DFT results

With DFT-r2SCAN, we obtain for CaIr2Si2 (Pnma) a formation energy of the most stable exchange antisite pair of 3.12 eV.
Calculations on chalcopyrite magnesium silicon arsenide with DFT-HSE06 yield a theoretical direct gap Eg^dir of 1.81 eV. Experimentally, MgSiAs2 (I-42d) has a band gap of 1.83 eV.
Calculations on Ni8GaAl (R-3m) (double counting: fixed, kelvin: 600) with r2SCAN+DMFT at 600 K with a fixed double counting yield a smaller of the magnetic-ion shares of the valence and conduction band edge states in DMFT, taken as 0 when no gap exists or a wide band sets it of 0.00 %.
Calculations on Sc2AlTe (Cmcm) with DFT-r2SCAN yield a G of 40 GPa and a modulus of elasticity of 100 GPa.
With r2SCANh, we obtain for Ag24CAs7HS31 (Cm) a cell volume per atom of 22 Å3/atom.
With r2SCAN+rVV10, we obtain for TiTaCo2SiP (P-4m2) a D_calc of 8.11 g cm⁻³ and a cohesive energy Ec of 6.05 eV/atom.
Calculations on beryllium-site lithium (LiBe) in Be2GaPN4 (I-4) with r2SCAN, against HSE06's band edges yield an energy of the defect's acceptor level (E_VBM = 0) of 0.95 eV and a depth of the defect's deepest level from the nearer band edge of 0.95 eV.
Calculations on K2Ni2Si2O7 (P63/mcm) with r2SCAN+U yield an E_form of -2.3 eV/atom.